First-principles data

chalcopyrite copper gallium disulfide, Pb replacing Ga, sublattice concentration 1/8 | AM05 | calculated maximum gap around the Fermi energy 0.522 eV | calculated energy of the lowest unoccupied state relative to the highest occupied state 0.000 eV; vs expt.: undoped CuGaS2 (I-42d): band gap = 2.43 eV
layered lithium niobite | r2SCAN | calculated maximum gap around the Fermi energy 1.844 eV | calculated energy of the lowest unoccupied state relative to the highest occupied state 1.844 eV
GaIn3Mg2O8 (R-3m) | CAM-B3LYP | calculated maximum gap around the Fermi energy 6.747 eV | calculated energy of the lowest unoccupied state relative to the highest occupied state 6.747 eV
PtSn2HfS8 (C2/m), In replacing Sn, sublattice concentration 1/4 | HSE06 (remark: doubtful: the run may have ended in a false, metastable or unconverged electronic or spin state) | calculated maximum gap around the Fermi energy 1.294 eV
haydeeite (MgH6Cu3O6Cl2), neutral Mg on the Cu site, 36-site supercell | PBE0-1/3 (remark: doubtful) | calculated maximum gap around the Fermi energy 5.980 eV
CdMgSSe (Cm) | LAK | calculated maximum gap around the Fermi energy 2.490 eV | calculated energy of the lowest unoccupied state relative to the highest occupied state 2.490 eV
MnCu2SiS4 (I-42m) | LDA | calculated maximum gap around the Fermi energy 0.665 eV | calculated energy of the lowest unoccupied state relative to the highest occupied state 0.665 eV
VZr2Hf2S10 (C2/m), Ga replacing Zr, sublattice concentration 1/4 | vdW-DF-cx (remark: doubtful) | calculated maximum gap around the Fermi energy 0.447 eV
ZnBe3S2Se2 (Cmm2) | HSE06 | calculated maximum gap around the Fermi energy 3.375 eV | calculated energy of the lowest unoccupied state relative to the highest occupied state 3.375 eV
InAl3N4 (Cmmm), neutral Al-on-In antisite, 32-atom cell | vdW-DF3-opt2 | calculated maximum gap around the Fermi energy 2.877 eV | calculated energy of the lowest unoccupied state relative to the highest occupied state 2.877 eV
GaIn3S4 (P2/m), Se replacing S (site 1 of 4), sublattice concentration 1/16 | HSE06 | calculated maximum gap around the Fermi energy 2.314 eV | calculated energy of the lowest unoccupied state relative to the highest occupied state 2.314 eV
Pb5Se2Te3 (C2/m), Li replacing Pb (next to 6 Se), sublattice concentration 1/15 | HSE06 | calculated maximum gap around the Fermi energy 1.134 eV | calculated energy of the lowest unoccupied state relative to the highest occupied state 0.000 eV
cinnabar (mercuric sulfide), Bi replacing S, sublattice concentration 1/12 | LDA | calculated maximum gap around the Fermi energy 0.615 eV | calculated energy of the lowest unoccupied state relative to the highest occupied state 0.000 eV; vs expt.: undoped HgS (hexagonal, P3121): band gap = 2.0 eV (300 K)
Ni2TiMgSb2 (I-42d), Te replacing Sb, 12.5% Te-doped | HSE06 | calculated maximum gap around the Fermi energy 0.434 eV | calculated energy of the lowest unoccupied state relative to the highest occupied state 0.000 eV; vs expt.: undoped Ni2TiMgSb2 (alloy, F-43m): band gap = 0.22 eV (thermal activation of electrical conductivity)
Sn2Hf3S3Se7 (P3m1), Sb replacing S (site 2 of 3), sublattice concentration 1/9 | HSE06+D3(BJ) (remark: doubtful) | calculated maximum gap around the Fermi energy 0.463 eV
rhombohedral sodium niobium oxide (R3c) | HSE06 | calculated maximum gap around the Fermi energy 4.127 eV | calculated energy of the lowest unoccupied state relative to the highest occupied state 4.127 eV; vs expt.: NaNbO3 (Pbcm): band gap = 3.4 eV (photoconductivity)
GaAl5As6 (C222), Cd substituting for Al (site 1 of 3), 1 in 10 | HSE06 | calculated maximum gap around the Fermi energy 1.726 eV | calculated energy of the lowest unoccupied state relative to the highest occupied state 0.000 eV
MnNaSi2O6 pyroxene, neutral vacant Mn site, 40-site supercell | r2SCAN+rVV10 | calculated maximum gap around the Fermi energy 0.791 eV | calculated energy of the lowest unoccupied state relative to the highest occupied state 0.791 eV
MgLi2Cl4 (Cmmm) | HSE06 | calculated maximum gap around the Fermi energy 7.351 eV | calculated energy of the lowest unoccupied state relative to the highest occupied state 7.351 eV
Zn2Mg2CsAs3 (Pmmm), neutral He interstitial, 32-site supercell | HISS | calculated maximum gap around the Fermi energy 1.711 eV | calculated energy of the lowest unoccupied state relative to the highest occupied state 1.711 eV
AgScNa2F6 (R3), neutral Ag on the Na site (site 1 of 2), 30-site supercell | evGW0@r2SCAN | calculated maximum gap around the Fermi energy 6.329 eV | calculated energy of the lowest unoccupied state relative to the highest occupied state 6.329 eV
Nb2Na2Se3S (P3m1) | r2SCAN | calculated maximum gap around the Fermi energy 0.709 eV | calculated energy of the lowest unoccupied state relative to the highest occupied state 0.709 eV
VTaO5 (Pmc21), neutral Cu interstitial, 28-site supercell | PBEsol (remark: doubtful: it relaxed to a cell whose proportions differ from the given one's by over 8%) | calculated maximum gap around the Fermi energy 0.663 eV | calculated energy of the lowest unoccupied state relative to the highest occupied state 0.000 eV
SnTiHfS6 (R3) | SCAN+rVV10 | calculated maximum gap around the Fermi energy 0.610 eV | calculated energy of the lowest unoccupied state relative to the highest occupied state 0.610 eV
Sb2S3 (P-1), Si substituting for Sb (site 3 of 4), 1 in 16 | HSE06+D3(BJ) | calculated maximum gap around the Fermi energy 1.706 eV | calculated energy of the lowest unoccupied state relative to the highest occupied state 1.706 eV | total magnetic moment per cell 1 Bohr magnetons | largest atomic spin magnetic moment 0.249 Bohr magnetons; vs expt.: undoped Sb2S3 (orthorhombic, Pnma): band gap = 1.7 eV (300 K)
Al2GaAs2Sb (Imm2), Si replacing Ga, sublattice concentration 1/9 | HSE06 | calculated maximum gap around the Fermi energy 1.285 eV | calculated energy of the lowest unoccupied state relative to the highest occupied state 0.000 eV
HgMgI2 (P63/mmc), neutral vacant I site, 32-site supercell | HSE06 | calculated maximum gap around the Fermi energy 1.335 eV | calculated energy of the lowest unoccupied state relative to the highest occupied state 0.435 eV | total magnetic moment per cell 1 Bohr magnetons | largest atomic spin magnetic moment 0.077 Bohr magnetons
Tl2ScLaSe4 (P2/m) | HSE06 | calculated maximum gap around the Fermi energy 1.476 eV | calculated energy of the lowest unoccupied state relative to the highest occupied state 1.476 eV
Ga3InSe4, Al replacing Ga (site 3 of 3) in a sheet, sublattice concentration 1/12 | r2SCAN+rVV10 | calculated maximum gap around the Fermi energy 2.316 eV | calculated energy of the lowest unoccupied state relative to the highest occupied state 2.316 eV
Y2SrTe4 (Cmcm), Se replacing Te (next to 4 Y), sublattice concentration 1/16 | LDA | calculated maximum gap around the Fermi energy 0.386 eV | calculated energy of the lowest unoccupied state relative to the highest occupied state 0.386 eV
Y2Sc3GaN6 (C2/m), neutral Sc vacancy (site 1 of 2), 36-atom cell | MS0 (remark: doubtful: the moment doesn't fit the electron count, so bands are partly filled on this k-mesh) | calculated maximum gap around the Fermi energy 0.827 eV | calculated energy of the lowest unoccupied state relative to the highest occupied state 0.000 eV
NbCl2I2 (Immm) | GW (G0W0@r2SCAN) | calculated maximum gap around the Fermi energy 1.985 eV | calculated energy of the lowest unoccupied state relative to the highest occupied state 1.985 eV